Calculated properties

TiTaS2Te2 [C2/m, no. 12], sheet, number of layers: 1 by PBE+D3(BJ) -> density of states within about 0.2 eV of the Fermi level 0.597 states/eV per atom
WSi2 (tungsten silicide), (0001) film, ~9 Å thick, outermost W replaced by Ta by PBEsol -> density of states within about 0.2 eV of the Fermi level 0.677 states/eV per atom
Cu by PBE -> density of states within about 0.2 eV of the Fermi level 0.294 states/eV per atom, mean Fermi velocity 11.23 10⁵ m/s
SrZnAlSi2 (strontium zinc aluminum silicide) [P3m1, no. 156] by PBE+D3 -> density of states within about 0.2 eV of the Fermi level 0.373 states/eV per atom
Fe2B (iron boride) [I4/mcm, no. 140] by PBEsol -> density of states within about 0.2 eV of the Fermi level 0.832 states/eV per atom, spin polarisation near the Fermi level -10.08 %, largest spin moment on one atom 1.655 μB [measured: ordered moment = 1.9 μB (tetragonal CuAl2-type, for Fe)]
NiCuAl2 intermetallic [Cm, no. 8], (010) surface, 4.4 Å thick film by r2SCAN (remark: doubtful) -> density of states within about 0.2 eV of the Fermi level 0.424 states/eV per atom
TiSb2 (titanium antimonide) [I4/mcm, no. 140] by WC -> density of states within about 0.2 eV of the Fermi level 0.324 states/eV per atom
BiTaSe4 (bismuth tantalum selenide) [Cm, no. 8] by LDA -> density of states within about 0.2 eV of the Fermi level 0.356 states/eV per atom
MoN (molybdenum nitride) [P6_3/mmc, no. 194] by r2SCAN -> density of states within about 0.2 eV of the Fermi level 0.364 states/eV per atom
Nb(001) surface, 6.6 Å thick film by rev-vdW-DF2 -> density of states within about 0.2 eV of the Fermi level 1.861 states/eV per atom
Zr2NbN3 [P-3m1] by PBE -> density of states within about 0.2 eV of the Fermi level 0.378 states/eV per atom
Mn2AlSb (manganese aluminum antimonide), (100) film, ~10 Å thick, indexed on the ordered crystal's axes, outermost Sb replaced by As by r2SCAN -> density of states within about 0.2 eV of the Fermi level 0.597 states/eV per atom, spin polarisation near the Fermi level -29.98 %, largest spin moment on one atom 3.716 μB
Ni3Cd2Sn2 intermetallic [C2/m, no. 12], (001) surface, 4.9 Å thick film by optB88-vdW -> density of states within about 0.2 eV of the Fermi level 0.745 states/eV per atom
ScNbSe2Te2 [Pmn2_1, no. 31], sheet, 2 ML by optB88-vdW (remark: doubtful) -> density of states within about 0.2 eV of the Fermi level 0.320 states/eV per atom
MoGaSi [P3212], (0001) surface, 8.8 Å film by PBE -> density of states within about 0.2 eV of the Fermi level 0.672 states/eV per atom
RuIr intermetallic, (0001) film, ~9 Å thick ({0001} of the parent hexagonal lattice), outermost Ir replaced by Ag by PBEsol (remark: doubtful: the average over energy may be far from the value at the Fermi level itself, and can even change the other way) -> density of states within about 0.2 eV of the Fermi level 0.883 states/eV per atom